Simulation summary

defect chalcopyrite CdIn$_{2}$Te$_{4}$
functional: r²SCAN+rVV10, averaged at 300 K
average hole effective mass: 0.53 m_e

CuZn2AlS4 in Pmn21
functional: r²SCAN
E$_{form}$: -0.97 eV atom⁻¹

ZrGeTe4 in Cmc21
functional: r²SCAN
E$_{form}$: -0.60 eV atom⁻¹

ThCoBi in No. 216
functional: r²SCAN+rVV10
cell volume per atom: 23.6 Å³/atom

Hf$_{2}$Ge$_{2}$Te$_{5}$Se in No. 8
functional: r²SCAN+rVV10
E$_{form}$: -0.67 eV atom⁻¹

NaHSe in No. 26
functional: r²SCAN
cell volume per atom: 19.6 Å³/atom

CoPdBe2 in P4/mmm
functional: isotropic Eliashberg theory in PBEsol
isotropic Migdal–Eliashberg critical temperature: 0.0 K

LuBi2O4Cl in P4/mmm
functional: r²SCAN
E$_{form}$: -2.20 eV atom⁻¹

Pt$_{2}$Ag$_{3}$ in No. 194
functional: r²SCAN+rVV10
E$_{form}$: -0.01 eV atom⁻¹

NaTmTl$_{4}$Pb$_{2}$ in No. 139
functional: PBEsol, at 300 K with vibrations
vibrationally corrected PBEsol equilibrium volume at 300 K: 27.21 Å³/atom

AgMgScBr6 in P312
functional: r²SCAN
remark: or more
largest principal value of the conduction-band effective mass tensor: 50 m_e

zinc-blende AgO
functional: r²SCAN
E$_{form}$: 0.20 eV atom⁻¹
measured: AgO (P21/c): formation enthalpy = -12 kJ/mol (at 298 K)